Simulation summary

Calculations on cubic cadmium telluride ((001) plane strained biaxially by -2%) with DFT-r2SCAN yield a calculated direct gap E_g,dir of 1.162 eV. Experiment gives unstrained CdTe (F-43m) a band gap of 1.47 eV (direct).
With HSE06@PBE, we obtain for wurtzite aluminum antimonide in P6₃mc (under uniaxial strain of -2.25% in the [0001] direction, other dimensions fixed) a calculated direct gap E_g,dir of 1.451 eV. In experiments on unstrained AlSb (F-43m), the smallest direct gap is 2.22 eV.
With HSE06@PBE, we obtain for Ge₂SnTe₃ in I4/mmm a calculated direct gap E_g,dir of 0.379 eV.
With HSE06@PBE, we obtain for FeOCl-type zirconium nitride bromide a calculated direct gap E_g,dir of 3.117 eV.